DFT results

Cu8Hg3TaSi4Te8Se8 in C2, no. 5 by r2SCAN+rVV10 (remark: the magnetic order is undecided) => total magnetic moment per atom 0.00 μB per atom
In5S7 in C2/m, no. 12 by r2SCAN => ρ 4.83 g/cc, formation energy with respect to competing phases 84 meV atom⁻¹, cohesive energy (E_coh) 3.40 eV per atom, density of states at the Fermi level 0.09 per eV per atom
LaCuGe2 in Cmcm, compare: elements by RPBE => Eg (RPBE) 0.00 eV
Sc2Ge2O7 in Fd-3m, no. 227 by r2SCAN => self-trapped hole (STH) level above Ev 1.57 eV, self-trapping energy EST of a hole 0.55 eV
CdZn4Te5 in P3m1, no. 156, Tl_{Zn} center by r2SCAN+rVV10, against HSE06's band edges => defect donor level below the conduction band edge 1.06 eV, acceptor level above the VBM 0.80 eV, ionisation energy of the defect's deepest level with respect to the closer band edge 0.80 eV
enargite-type Cu3PSe4 by r2SCAN => mean atomic volume 20.4 Å^3/atom [observed: volume 20.39 Å³/atom (diffraction)]
Y5ScN6 in C2/m by HSE06 => theoretical bandgap energy 1.05 eV
MgHg2CdS4 in I-42m, no. 121 by HSE06 => theoretical bandgap energy 1.73 eV
(12-30) Ba3Rh(CN)3 surface in P6_3/m, no. 176 by r2SCAN => surface energy 0.53 J m⁻²
Y3GaO6 in Cmc2_1, no. 36 by an optimally tuned hybrid (PBE-based) => tuned fraction of short-range exact exchange 27.0 %, spread of the Wannier function used for tuning 1.33 Å²
(10-11) Nb2Mn3Ir surface in P6_3/mmc, no. 194 by r2SCAN => surface energy 2.50 J m⁻²
Cd2GeSiAs4 in I-4 by HSE06 => theoretical smallest valence-to-conduction band separation at the same k-point 0.93 eV, ρ 5.27 g/cc, formation energy with respect to competing phases 0 meV atom⁻¹
(0001) Li6TeO6 surface in R-3, no. 148 by r2SCAN => ionization potential 5.76 eV
(10-10) Mo15S19 surface in P6_3/m, no. 176 by r2SCAN => surface energy 0.39 J m⁻²
(10-11) Y2PdZn16 surface in R3m, no. 160 by r2SCAN => surface energy 1.26 J m⁻²
KAsO3 in P2_12_12_1, no. 19 by r2SCAN => formation energy from the elements -1.66 eV per atom
CuTa2O6 in P42/mnm by r2SCAN => maximum on-site magnetic moment 0.72 μB, magnetization 0.00 T, energy advantage of parallel spin alignment over the best alternative arrangement -16 meV per magnetic atom
SbAsSe3 in Pnma, no. 62 by DD-r2SCANH with spin-orbit coupling => theoretical bandgap energy 0.83 eV
CaNiGe2O6 in C2/c by r2SCAN+U => maximum on-site magnetic moment 1.72 μB, magnetization 0.00 T, energy advantage of parallel spin alignment over the best alternative arrangement -3 meV per magnetic atom [observed: ordered moment 2.09 μB (for Ni, 1.4 K, neutron powder diffraction)]
In2VO5 in Pna2_1, no. 33 by r2SCAN+U (remark: the magnetic order is undecided) => maximum on-site magnetic moment 0.75 μB, magnetization 0.12 T, energy advantage of parallel spin alignment over the best alternative arrangement 1 meV per magnetic atom
Y3RhGa3 in C2/m, (20-1) surface by RPBE => RPBE molecular adsorption energy of N2 -0.68 eV
La6BiS4 in Cmcm, no. 63 by r2SCAN+rVV10 => mean atomic volume 28.2 Å^3/atom
MnNb2O6 in Pbcn, no. 60 by r2SCAN+U => formation energy from the elements -2.86 eV per atom
Sr7Mn4SnSb4O24 in P1, no. 1 by HSE06 => mean atomic volume 12.5 Å^3/atom